Calculated properties

formula  space group  system  experiment  functional  remark  result
NiTa2S4 (nickel tantalum sulfide)  -  two-dimensional crystal, at the lattice parameters of LiTa2S4  -  revPBE  -  calculated band gap 0.00 eV
CsCl-type CoFe  -  -1% strain applied along the [110] axis  -  CHGNet 0.3.0 (machine-learned potential)  -  lowest optical phonon at the zone centre (negative if imaginary) 155.3 cm⁻¹
CoNiC2 (cobalt nickel carbide)  P4/mmm, No. 123  -  -  MACE-MPA-0 (machine-learned potential)  without LO-TO splitting  highest zone-center phonon frequency 394 cm⁻¹
ordered In0.5Al1.5O3  R-3, No. 148  -  -  DFT (LDA)  -  mean electron effective mass 0.39 electron masses
SrRuO3  I4/mcm  -  SrRuO3 (Pnma): ordered moment 1.4 μB (for Ru, neutron powder diffraction)  DFT-PBE  -  density of states within about 0.2 eV of the Fermi level 0.436 states/eV per atom; spin polarisation near the Fermi level -36.42 %; largest spin moment on one atom 1.029 μB
YScGa2N4 (yttrium scandium gallium nitride)  Cm, No. 8  at a pressure of 6 GPa  -  DFT-PBE  -  lattice constant a 10.43 Å; lattice constant b 3.127 Å; lattice constant c 5.621 Å; density 6.005 g/cm³; mean distance to the nearest neighbour 2.108 Å; shortest distance from N to its first shell of neighbours 2.000 Å
Ba2FeNbO6 (barium iron niobium oxide)  P4/mmm, No. 123  -  -  PET-OMat-S (machine-learned potential)  not the ground state; without LO-TO splitting  highest zone-center phonon frequency 658 cm⁻¹
Sc5AlN6 (scandium aluminum nitride)  C2/m, No. 12  -1% strain applied along the [100] axis  -  MACE-MPA-0 (machine-learned potential)  -  volume 11.0 Å³ per atom
Ge2PbSi  P-4m2, No. 115  -  -  DFT-PBEsol  -  formation energy 0.22 eV per atom
MgO (magnesium oxide)  R-3m, No. 166  +1.5% isotropic strain within the (0001) plane  unstrained MgO (phase not stated): band gap 7.8 eV (bulk value, approximate)  DFT-PBEsol  -  calculated band gap 3.69 eV
Rb3VTi7O17 (rubidium vanadium titanium oxide)  Cm, No. 8  -  -  PBE+U  -  largest spin moment on one atom 1.850 μB
As3AuIn3P  Amm2, No. 38  at the lattice parameters of GaIn3PAs3  -  DFT-PBE  -  mean distance to the nearest neighbour 2.552 Å; mean distance from the Au site to its 4 nearest neighbours 2.532 Å